ordered Cd0.5Hg0.5S0.5Se0.5 (R3m), -1% uniaxial strain along [0001] | MACE-MPA-0 (machine-learned potential) (remark: without LO-TO splitting) | highest zone-center phonon 240 cm-1
alpha′-CoFe | PBEsol | magnetic moment 2.3 μB/atom [observed: saturation moment per atom 2.35 μB (CsCl type (B2), atomically ordered)]
BPS4 (I222), +3.6% biaxial strain in the (001) plane | CHGNet 0.3.0+D3(BJ) (machine-learned potential) (remark: doubtful: it relaxed to a cell whose proportions differ from the given one's by over 8%; without LO-TO splitting) | highest zone-center phonon 546 cm-1
TiV3O8 (Cm), -2.4% biaxial strain in the (001) plane | r²SCAN | lattice constant a 11.74 Å | lattice constant b 3.619 Å | lattice constant c 6.589 Å | density 4.062 g/cm³ | mean distance to the nearest neighbour 1.798 Å | shortest distance from V to its first shell of neighbours 1.663 Å
TiIr2NbO8 (Cmmm), at 4 GPa | PBE+U | calculated band gap 0.0 eV
Be (P63/mmc), +0.8% biaxial strain in the (0001) plane | PBE (remark: doubtful; without LO-TO splitting) | highest zone-center phonon 786 cm-1
SrAl2HfO6 (P4/mmm), at 6 GPa | PBE (remark: doubtful) | hole mass (harmonic mean over directions) 0.845 m_e
Bi2RuAlO6 (R3), on the lattice of Bi2RuFeO6 | PBEsol | calculated band gap 0.0 eV
HfSnSiGeO8 (Imm2) | PBEsol | formation energy -2.4 eV/atom
ZrTiNbN3 (Imm2), -0.75% uniaxial strain along [100] | PBE | density of states within about 0.2 eV of the Fermi level 0.407 states/eV per atom | energy relative to the unstrained cell 0.744 meV/atom | uniaxial stress, positive in tension -2.850 GPa
double perovskite Sr2NiWO6 (I4/m) | PBEsol (remark: not the ground state) | largest spin moment on one atom 1.605 μB [observed: ordered moment 1.9 μB (for Ni, give or take 0.2, at 1.5 K, by neutron diffraction, on a powder)]
Li4AgCuSb2 (R3m) | PBE | lattice constant a 4.596 Å | lattice constant c 22.53 Å | density 5.352 g/cm³ | mean distance to the nearest neighbour 2.769 Å
ZrOTe (P-4m2) | r²SCAN (remark: doubtful) | density of states within about 0.2 eV of the Fermi level 0.178 states/eV per atom
MnSe (P63/mmc), +3.6% biaxial strain in the (11-20) plane | MACE-MPA-0 (machine-learned potential) (remark: not the ground state) | volume 21 Å³/atom [observed: unstrained MnSe (P63mc): volume 24.70 Å³/atom (diffraction)]
Sr2AlSbO6 (Fm-3m), +0.75% uniaxial strain along [110] | LAK | energy relative to the unstrained cell 0.538 meV/atom | uniaxial stress, positive in tension 2.199 GPa
RuTaO4 (Cmmm) | SCAN (remark: doubtful: it includes the strain energy of another functional's geometry) | formation energy -2.2 eV/atom